Compound, Symmetry, System, Theory, Result, experimental value
Fe5Ir, Cmmm, (101) surface, r2SCAN, surface energy per unit area 2.65 J m-2, -
Ba3Zr2O7, I4/mmm, temperature: 300, Boltzmann equation in the hybrid HSE06, "average κL at room temperature (HSE06, BTE) 2.97 W/m-K; HSE06 Boltzmann-transport lattice thermal conductivity κl along the poorest-conducting direction at room temperature 1.87 W/m-K; κL anisotropy (max/min) at room temperature from the HSE06 phonon BTE 1.89; mean frequency-normalised phonon linewidth at room temperature from HSE06 Boltzmann transport 4.90 %; proportion of lattice thermal conductivity due to interband phonon tunnelling at room temperature (Boltzmann transport, HSE06) 14.91 %", -
monoclinic FeCo2Ni8, C2/m, -, r2SCAN, max. atomic moment 3.10 Bohr magnetons; saturation magnetic polarisation Js 1.23 T; absolute spin polarisation at the Fermi level 65 %; min(E_non-FM) − EFM 60 meV per magnetic atom, -
monoclinic CuNbTe2, P21/m, -, r2SCAN, minimum plasma energy ħω_p over all directions 1.40 eV; maximum plasma frequency over all directions 2.45 eV; Fermi velocity (RMS average) 3.21 10⁵ m/s; ρ0λ 41.4 10⁻¹⁶ Ω m²; resistivity times electron mean free path along the axis where the product is smallest 28.3 10⁻¹⁶ Ω m²; resistivity–mean free path product along the least favorable axis 74.3 10⁻¹⁶ Ω m², -
alpha-Fe2SiO4, -, -, r²SCANh, magnetization M 0.00 μB per atom, -
Ga2S3, R-3m, -, HSE06+D3, V/N 18.1 A^3/atom, "Ga2S3 (Cc): volume 21.34 Å³/atom (294 K, diffraction)"
trigonal In3Te2, P-3m1, -, "r²SCAN+rVV10, from the Fermi surface", average plasma frequency ωp 3.21 eV, -
tetragonal TiTaMo, P4/nmm, -, r2SCAN, V/N 16.8 A^3/atom, -